Computed values

Within HSE06, Y substituting for Hf (6-fold site) in Hf3Ni4Si4 [Immm] (1 in 9) is found to have a density of states within about 0.4 eV of the Fermi level of 0.278 states/eV per atom.
Within PBEsol, Pt₂NiCu₃ [C2/m] is found to have a density of states within about 0.4 eV of the Fermi level of 0.711 states/eV per atom.
Al₂B₄As₃PSb₂ [Cm] was studied in HSE06, where its computed band gap equals 1.13 eV.
The (001) surface plane of Ca₂Pd₆Sb [C2/m] (film 12.1 angstroms in thickness) was studied in r2SCAN, where its work function equals 4.47 eV.
The (112̄0) surface plane of V₂S₃ [R3̄c] (film 8.4 angstroms in thickness) was studied in HSE06, where its largest spin moment on one atom equals 2.085 μB.
Within PBEsol+DMFT, the (101̄0) surface plane of MnGe [P6/mmm] (film 11.6 angstroms in thickness) is found to have a computed band gap of 0.00 eV. In the lab, bulk MnGe (P213) shows a band gap of 0 eV (a metal, no gap).
NiSe [P6₃/m] was studied in GAM, where its computed band gap equals 0.00 eV.
Within HSE06, the (101̄1) surface plane of Ta₅Nb₂Ni₆ [R3̄m] (film 4.2 angstroms in thickness) (remark: doubtful: it includes the strain energy of another functional's geometry) is found to have a surface energy of 2.78 J/m2.
The (100) surface of TiVAs [P4/nmm] (5.3 Å film) was studied in r2SCAN, where its work function equals 4.07 eV.
Within PBEsol, Tl substituting for Ga (Tl_Ga) (site 2 of 5) in ZnIn₄Ga₅ [P1] (1 out of 15) is found to have a substitution energy of 0.21 eV.
Co₂Au₁₀InSn₃ [Cm] was studied in PET-OMat-S (machine-learned potential), where its energy of formation equals 0.02 eV/atom.
Within TM, CsKLaBiSe₄ [P2/m] is found to have a volume of 33.1 Å³/atom.
Within AM05, Pt substituting for Co (Pt_Co) (site 5 of 5) in Fe₂Co₅Ni₃ [P3m1] (Pt doping level: 20%) is found to have a density of states within about 0.4 eV of the Fermi level of 1.374 states/eV per atom, a spin polarisation near the Fermi level of -46.23 %, a net spin moment of the cell of 13.54 μB and a largest spin moment on one atom of 2.431 μB.
A neutral Zn self-interstitial (Znᵢ) in MgLa₂Pt₃Zn₄ [P4̄m2] (30 atoms per supercell) was studied in HSE06, where its density of states within about 0.4 eV of the Fermi level equals 0.422 states/eV per atom.
Pb substituting for Sb (Pb_Sb) (site 2 of 2) in a sheet of InSbSe (1 out of 12) was studied in HSE06, where its computed widest gap near the Fermi level equals 1.126 eV, its computed gap between filled and empty levels equals 0.619 eV, its net spin moment of the cell equals 1 μB and its largest spin moment on one atom equals 0.126 μB.
The (101̄0) surface plane of corundum-type In₂S₃ (film 7.6 angstroms in thickness) was studied in mTASK, where its electron affinity equals 3.88 eV.